First-principles data

indium vanadium telluride (InVTe3) (P3m1), +2% biaxial (0001) strain at constant perpendicular cell length by DFT (LDA) → net magnetization 0.4 μB per atom
gallium telluride (GaTe), ultrathin sheet, uniaxially strained in-plane by +2%, normal to a shortest lattice vector by PBEsol+D3 → CBM depth below vacuum 3.6 eV
yttrium gallium nitride (YGa2N3) (Cm), at 5 GPa by PET-OMAD-S (machine-learned potential) → volume 13 A^3/atom
FeSi-type MnSi by DFT (LDA) → net magnetization 0.3 μB per atom; vs measured: saturation moment per atom = 0.2 μB (cubic B20, single crystal, SQUID magnetometry)
CdGeS2 (I4/mcm), (001) plane strained biaxially by +2.4% by DFT (PBE) (remark: doubtful: it includes the strain energy of another functional's geometry) → strain energy -8.337 meV atom⁻¹
ordered Mg0.5Zn0.5O (P-4m2), strained +5.4% in shear between [100] and [001] by HSE06@PBE → calculated minimum direct band gap 3.779 eV; vs measured: Mg0.5Zn0.5O (alloy, P63mc): band gap = 4.5 eV (film)
lithium lutetium chromium oxide (LiLuCr2O6) (Pmn2_1) by DFT (r2SCAN) → highest spin moment of any atom 2.150 μB
scandium gallium aluminum oxide (ScGa2AlO6) (R3) by MACE-MPA-0 (machine-learned potential) → volume 10 A^3/atom
niobium titanium oxide (NbTi3O8) (C222), (001) plane strained biaxially by -1% by DFT (PBE) → lattice parameter a 5.411 Å, cell parameter along the b axis 9.627 Å, c-axis length 5.528 Å, mass density 4.204 g/cm3, ⟨dNN⟩ 1.966 Å, shortest O–neighbor distance in the first coordination shell 1.944 Å
palladium selenide (Pd7Se2) (P2_1/c), (010) plane strained biaxially by -3.6% by DFT (PBE) → DOS within ~0.4 eV of EF 0.582 states/eV per atom
TaVO5 (P2/m), at 15 GPa by hybrid DFT (HSE06) → calculated minimum direct band gap 2.837 eV
GeSi2N4 (Pm), (001) plane strained biaxially by -1.2% by DFT (PBEsol) → volume 11 A^3/atom
HfWO5 (Pmma), at 5 GPa by WC → volume 12 A^3/atom
ordered WGe0.5Si0.5O4 (Pmmm), strained +4.5% in shear between [001] and [100] by DFT (PBE) → DOS within ~0.4 eV of EF 0.329 states/eV per atom, strain energy 8.843 meV atom⁻¹, tangential stress 6.054 GPa
ordered W0.5Mo0.5N (Imm2), uniaxial strain ∥ [010]: +1%, transverse dimensions constant by DFT (PBEsol) → DOS within ~0.2 eV of EF 0.434 states/eV per atom, strain energy 2.440 meV atom⁻¹, uniaxial tensile stress (negative in compression) 7.981 GPa
beryllium mercury zinc telluride (BeHgZn2Te4) (Pmm2), Pmm2 chemical order, 29% hetero-pairs by DFT (PBE) → volume 30 A^3/atom
cubic diamond (C), uniaxially strained by -3% along [001] by vdW-DF-cx (remark: without LO-TO splitting) → highest phonon wavenumber at q = 0 (without LO–TO splitting) 1350 cm⁻¹; vs measured: unstrained C (diamond, Fd-3m): highest zone-centre phonon = 1332 cm⁻¹ (single crystal, T2g, Raman)
ordered AlP0.5As0.5 (R3m) by r2SCAN+D4 → volume 21 A^3/atom
intermetallic HfW (Pm-3m), +2.4% biaxial (110) strain at constant perpendicular cell length by DFT (PBEsol) → ⟨dNN⟩ 2.876 Å, shortest Hf–neighbor distance in the first coordination shell 2.876 Å, longest Hf bond length in the first coordination shell 2.921 Å
GaY2As3 (Cmcm), at 6 GPa by WC → DOS within ~0.4 eV of EF 0.209 states/eV per atom
intermetallic TaMo2 (Fmmm), (001) plane strained biaxially by -0.75% by DFT (PBE) → volume 16 A^3/atom
double perovskite Ba2CaMoO6 by DFT (PBE) → electron effective mass m* 0.88 m_0
calcium oxide (CaO) by DFT (r2SCAN) (remark: without LO-TO splitting) → highest phonon wavenumber at q = 0 (without LO–TO splitting) 289 cm⁻¹; vs measured: highest zone-centre phonon = 295 cm⁻¹ (infrared dielectric response)
lanthanum yttrium aluminum oxide (LaYAl2O6) (I-42m) by DFT (PBEsol) → electron effective mass m* 0.63 m_0
TaOS (Pmn2_1) by DFT (PBEsol) → DOS within ~0.2 eV of EF 0.507 states/eV per atom
Nb2TiVO8 (Pmmm), +3% biaxial strain in the (001) plane by DFT (PBEsol) → volume 11 A^3/atom
WC-type NbN by CHGNet 0.3.0 (machine-learned potential) → K0 347 GPa; vs measured: NbN (hexagonal epsilon, P63/mmc): bulk modulus = 373 GPa (ceramic, 300 K, ultrasonic measurements)
ordered MgSn0.5Si0.5N2 (I-4), at 2 GPa by DFT (PBEsol) → volume change -1.269 %
B2 AlRu (Pm-3m) by DFT (PBEsol) → mass density 8.063 g/cm3, ⟨dNN⟩ 2.578 Å, lattice parameter a 2.977 Å, average Al-site bond length (8 nearest neighbors) 2.578 Å; vs measured: density = 7.95 g/cm³ (B2), a = 2.992 Å (diffraction)
ReSTe (P3m1) by DFT (PBE) (remark: doubtful: it includes the strain energy of another functional's geometry) → formation enthalpy 0.1 eV/atom
Ni2SbBr (P-6m2) by DFT (PBEsol) → DOS within ~0.2 eV of EF 0.479 states/eV per atom, average Fermi velocity 4.419 10⁵ m/s
antifluorite Mg2Pb, (001) plane strained biaxially by +0.75% by EAM (force field) → lowest ω_opt(Γ) (< 0 if imaginary) 155.1 cm⁻¹